Ga2BiCaO6 (R3, #146); DFT-r2SCAN; gap slope with pressure -1.2 meV/GPa; computed gap slope with log volume 0.17 eV; computed least direct gap slope with log volume -0.02 eV; log moment slope with log volume 0.58; hydrostatic bulk modulus 142 GPa
Co3ZnF8 (C222, #21); r2SCAN+U; gap slope with pressure 20.4 meV/GPa; computed gap slope with log volume -1.16 eV; computed least direct gap slope with log volume -0.85 eV; log moment slope with log volume 0.03; hydrostatic bulk modulus 56.9 GPa
Bi2OSe2 (P4/nmm); r2SCAN+rVV10; gap slope with pressure -26.5 meV/GPa; computed gap slope with log volume 1.61 eV; computed least direct gap slope with log volume 1.70 eV; hydrostatic bulk modulus 60.8 GPa
Ca4Mg4O(PO4)4F3 (C2); DFT-r2SCAN; gap slope with pressure 3.6 meV/GPa; computed gap slope with log volume -0.35 eV; computed least direct gap slope with log volume -0.36 eV; hydrostatic bulk modulus 97.5 GPa
Ba3ZnIrO6 (C2/c); DFT-r2SCAN; gap slope with pressure -32.8 meV/GPa; computed gap slope with log volume 3.14 eV; log moment slope with log volume 0.07; hydrostatic bulk modulus 95.5 GPa
Ru2Sb2O7 (Fd-3m, #227); DFT-r2SCAN; gap slope with pressure -5.9 meV/GPa; computed gap slope with log volume 1.07 eV; computed least direct gap slope with log volume 0.33 eV; hydrostatic bulk modulus 181 GPa
Y2GeRuO8 (C2); DFT-r2SCAN; gap slope with pressure -1.5 meV/GPa; computed gap slope with log volume 0.24 eV; computed least direct gap slope with log volume 0.26 eV; log moment slope with log volume 0.11; hydrostatic bulk modulus 160 GPa
C4H10BaN8O6 (P-1, #2); r2SCAN+rVV10; gap slope with pressure 30.0 meV/GPa; computed gap slope with log volume -0.64 eV; computed least direct gap slope with log volume -0.65 eV; hydrostatic bulk modulus 21.2 GPa
Ta2SrN4 (Cmcm, #63); DFT-r2SCAN; gap slope with pressure -16.5 meV/GPa; computed gap slope with log volume 3.41 eV; computed least direct gap slope with log volume 3.01 eV; hydrostatic bulk modulus 207 GPa
LiRbBr2 (Cmcm, #63); r2SCAN+rVV10; gap slope with pressure 48.9 meV/GPa; computed gap slope with log volume -0.89 eV; computed least direct gap slope with log volume -0.89 eV; hydrostatic bulk modulus 18.3 GPa
C8H10O5 (P2_1, #4); r2SCAN+rVV10; gap slope with pressure -97.2 meV/GPa; computed gap slope with log volume 1.59 eV; computed least direct gap slope with log volume 1.07 eV; hydrostatic bulk modulus 16.3 GPa
Ca2OSe (P4/nmm, #129); DFT-r2SCAN; gap slope with pressure -30.4 meV/GPa; computed gap slope with log volume 1.95 eV; computed least direct gap slope with log volume 1.95 eV; hydrostatic bulk modulus 64.2 GPa
BiMg3Sb (P2_1/m, #11); r2SCAN+rVV10; gap slope with pressure -105 meV/GPa; computed gap slope with log volume 2.72 eV; computed least direct gap slope with log volume 2.68 eV; hydrostatic bulk modulus 25.9 GPa
VCr2S4 (C2/m, #12); DFT-r2SCAN; gap slope with pressure -16.9 meV/GPa; computed gap slope with log volume 1.35 eV; computed least direct gap slope with log volume 1.25 eV; log moment slope with log volume 0.48; hydrostatic bulk modulus 79.9 GPa
HgS (mercury(II) sulfide) (Pmmn, #59); r2SCAN+rVV10; gap slope with pressure -61.3 meV/GPa; computed gap slope with log volume 1.39 eV; computed least direct gap slope with log volume 1.39 eV; hydrostatic bulk modulus 22.6 GPa [lab value: HgS (P3221): bulk modulus 19.4 GPa (powder, high-pressure X-ray diffraction to 20 GPa)]
Rb2S2 (Immm); r2SCAN+rVV10; gap slope with pressure 22.3 meV/GPa; computed gap slope with log volume -0.38 eV; computed least direct gap slope with log volume -0.64 eV; hydrostatic bulk modulus 17.1 GPa